We ran PBEsol on monoclinic IrPt₇Ge₂Si₆ [#6] and found that its density of states within about 0.4 eV of the Fermi energy is 0.255 states/eV per atom.
When rock-salt strontium telluride is calculated with GW (G₀W₀@PBE), the calculated energy band gap is 2.90 eV. In the lab, SrTe (Fm-3m) shows a smallest direct gap of 3.6 eV (optical spectroscopy).
We ran vdW-DF-C09 on Ba2SrTi3O9 [P-3m1] and found that its hole effective mass (harmonic mean over directions) is 1.112 m_0.
When rhombohedral ordered Ga₀.₂Al₀.₈As [#160] is calculated with PBEsol, the unit cell dimension a is 4.015 Å, the c lattice constant is 49.16 Å, the mass density is 4.008 g/cc, the average nearest-neighbor distance ⟨d_NN⟩ is 2.458 Å, the smallest first-neighbour distance of arsenic is 2.454 Å and the longest As bond length in the first coordination shell is 2.462 Å.
We ran PBE on orthorhombic NaTa₃O₈ [#59] (remark: doubtful: it includes the strain energy of another functional's geometry) and found that its E_form is -2.71 eV/atom.
When alpha-CsSnI3 [Pm-3m] (+1.6% uniaxial strain along [001]) is calculated with PBE, the total energy per atom referenced to zero strain is 1.302 meV per atom and the tension-positive uniaxial stress is 0.502 GPa.
We ran PET-OMat-S (machine-learned potential) on trigonal FeCo₃Pt₂ [#156] and found that its Hill-averaged shear modulus G_H is 65.01 GPa, its VRH-averaged elastic modulus E is 175.8 GPa, its elastic stiffness coefficient c11 is 346.9 GPa, its elastic stiffness coefficient c12 is 150.8 GPa, its elastic stiffness coefficient c13 is 122.6 GPa and its elastic stiffness coefficient c33 is 307.1 GPa.
When SrZrO3 [P4mm] (at 6 GPa) is calculated with PBE, the ΔV/V_0 is -3.930 %.